Simulation summary

GGA-PBEsol gives Tl2FeGeTe4 (space group I-42m, #121) a maximum local spin moment of 3.115 μB.

GGA-PBE gives a sheet of VCr3O4Br4 a maximum local spin moment of 2.470 μB.

WC predicts that the (100) face of CrTaO4 (space group Pmn2_1, #31) (film thickness 9.1 Å) has a maximum local spin moment of 2.932 μB.

PBEsol+D3 predicts that In4Ga12Te4SbSe11 (space group P3m1, #156) (remark: doubtful) has a maximum local spin moment of 0.035 μB.

vdW-DF-cx predicts that Sr2CuWO6 (space group I4/m, #87) has a maximum local spin moment of 0.000 μB. In the lab, it shows an ordered moment of 0.57 μB (for Cu, at 3 K, by neutron diffraction, on a powder).

PBEsol+U gives MnSe (space group R-3m, #166) a maximum local spin moment of 4.535 μB.

GGA-PBE gives Ru on the Al site (Ru_Al) (site 5 of 6) in Al6P2AsSb3 (space group Pmm2, #25) (sublattice concentration 1/24) a maximum local spin moment of 0.645 μB.

GGA-PBE predicts that MnFeS2O8 (space group C2/m, #12) has a maximum local spin moment of 4.532 μB and an excess enthalpy over a mechanical mixture of Cmcm MnSO4 and Cmcm FeSO4 of -1.627 meV atom⁻¹.

r²SCAN gives bixbyite Gd2O3 a maximum local spin moment of 6.867 μB.

HSE06 gives Tl on the Cd site (Tl_Cd) in ordered Cd0.5Zn0.5Te (space group P3m1, #156) (sublattice concentration 1/9) a maximum local spin moment of 0.166 μB.

GGA-PBE predicts that a (001) film of Ni2Cu3 (about 13 Å thick ({110} on the underlying cubic axes), with Co for the outermost Ni) has a maximum local spin moment of 1.849 μB.

HSEsol predicts that Sr2SbVO6 (space group Amm2, #38) has a maximum local spin moment of 0.596 μB.

GGA-PBE gives P on the C site (P_C) in ordered Cr2Ga0.5Al0.5C (space group P-6m2, #187) (dopant: P, 25%) (remark: doubtful) a maximum local spin moment of 1.380 μB.

GGA-PBE predicts that the (100) face of CuCrF4 (space group Cmmm, #65) (film thickness 10.1 Å) has a maximum local spin moment of 2.826 μB.

r²SCAN predicts that NaMnAs (space group P4/nmm) has a maximum local spin moment of 3.828 μB. As measured, NaMnAs (P4/nmm) has an ordered moment of 4.01 μB (PbFCl type, for Mn, extrapolated to 0 K).

HSE06 predicts that Cr2TiS4 (space group C2/m, #12) has a maximum local spin moment of 2.771 μB.

GGA-PBEsol predicts that a neutral Zn-on-Sn antisite defect (Zn_Sn) in ZnSnO3 (space group R32, #155) (40 atoms per supercell) has a maximum local spin moment of 0.190 μB.

GGA-PBEsol predicts that In on the Sn site (In_Sn) in KLiSnN2 (space group P-4m2, #115) (dopant: In, 16.7%) has a maximum local spin moment of 0.113 μB.

GGA-PBE predicts that CoAl2O4 (space group Fd-3m, #227) has a maximum local spin moment of 2.667 μB. Experimentally, it has an ordered moment of 2.4 μB (spinel, powder, for Co, 1.6 K, zero-field 59Co NMR with measured hyperfine coupling).

HSE06 predicts that LiCo2O4 (space group Imma) has a maximum local spin moment of 2.981 μB.

GGA-PBE predicts that a neutral Al-site vacancy (V_Al) in CsAlO2 (space group Fd-3m, #227) (32 atoms per supercell) has a maximum local spin moment of 0.532 μB.

PBE+D3(BJ) predicts that a sheet of AgP2VSe6 (space group C2, #5) (1 ML) has a maximum local spin moment of 1.873 μB.

r²SCAN gives a sheet of Ta2VS6 a maximum local spin moment of 1.399 μB.

GGA-PBE predicts that double perovskite Sr2CoReO6 has a maximum local spin moment of 2.340 μB.